PtSTe in F-43m by PET-MAD-S 1.6 (machine-learned potential) -> E_form -0.45 eV/atom
MgEu4Pt in No. 216 by PBE+U -> largest on-site spin moment 6.840 μ_B
CoNi3Cu8 in No. 221, -3.6% biaxial strain in the (110) plane by SevenNet-l3i5 (machine-learned potential) -> strain energy 11.10 meV/atom, average in-plane stress (tensile positive) -4.892 GPa
CaCl2 in No. 225, on the lattice of SrCl2 by PBE -> minimum optical phonon frequency ω_min at the Γ point (imaginary modes negative) 75.44 cm-1, ε∞ (isotropic average) 2.921, polarization-averaged long-wavelength refractive index 1.709, signed birefringence (nε − nω) 0.000; vs observed: unstrained CaCl2 (hydrophilite, Pnnm): refractive index = 1.605 (at 589 nm)
Mg3CdZn4O8 in No. 6, at 6 GPa by PET-OMAD-S+D3(BJ) (machine-learned potential) -> volume 11.6 Å3/atom
SnSiO4 in No. 3 by LDA -> average electron effective mass 0.55 m_0
Sn8S2Se3Te3 in No. 25, +2% biaxial strain in the (010) plane by PBE -> largest Te–ligand distance in the first coordination shell 3.496 Å, lattice strain perpendicular to the (010) planes -1.246 %
berlinite (AlPO4), at 5 GPa by PBEsol -> volume 11.6 Å3/atom; vs observed: AlPO4 (P3221) at ambient pressure: volume = 12.88 Å³/atom (298 K, diffraction)
cubic perovskite LaAlO3, +2% biaxial strain in the (001) plane by GW (G₀W₀@PBE) -> calculated band gap Eg 4.34 eV; vs observed: unstrained LaAlO3 (amorphous): band gap = 5.6 eV
BaAl2HfO6 in No. 155 by PBEsol (remark: doubtful) -> average distance from the Hf site to its 3 nearest neighbors 2.046 Å
V2MoO8, nanosheet, +0.5% uniaxial strain along a shortest lattice vector by PBEsol -> average electron effective mass 0.88 m_0
Fe2Co3Ag3 in No. 47 by MACE-MPA-0 (machine-learned potential) -> B0 139 GPa
W2MoSi6 in No. 21 by optB88-vdW -> E_form -0.11 eV/atom
rock-salt LaN, +1.5% shear strain between [110] and [001] by HSEsol -> calculated band gap Eg 0.72 eV
CaCuSe2 in No. 123 by PBEsol -> minimum optical phonon frequency ω_min at the Γ point (imaginary modes negative) -53.17 cm-1
MnCoSn2O6 in R3, -2.4% biaxial strain in the (0001) plane by rigid-ion Morse (force field) -> strain energy 12.18 meV/atom, average in-plane stress (tensile positive) -7.176 GPa
MgCdZn2S4 in No. 156 by WC -> volume 21.8 Å3/atom
VSeTe, nanosheet, +3% uniaxial strain along a shortest lattice vector by PBE -> magnetic moment per atom 0.33 μB/atom
RbPbI2Br in No. 47, at 1.5 GPa, started as P21/m by r2SCAN -> unit-cell edge length a 4.364 Å, unit cell dimension b 5.715 Å, c 8.336 Å, calculated density 5.003 g/cm³, mean NN distance 3.230 Å, shortest interatomic distance involving Pb 2.857 Å
SiGe3 in P3m1 by GFN1-xTB (tight binding) (remark: without LO-TO splitting) -> top zone-centre optical mode 324 cm-1
hcp Mg in P63/mmc, +1.5% uniaxial strain along [11-20] by PBEsol (remark: doubtful) -> strain energy -0.552 meV/atom
Ba4La2Ni6O13 in No. 69 by PBE+U -> largest on-site spin moment 1.770 μ_B
CoFe in No. 187, +1% uniaxial strain along [0001] by MEAM (force field) -> volume 11.5 Å3/atom; vs observed: unstrained CoFe (Pm-3m): volume = 11.66 Å³/atom (diffraction)
cubic BaSnO3 in Pm-3m, +1.5% uniaxial strain along [110] by rigid-ion Morse (force field) -> strain energy 2.245 meV/atom, tension-positive uniaxial stress 3.393 GPa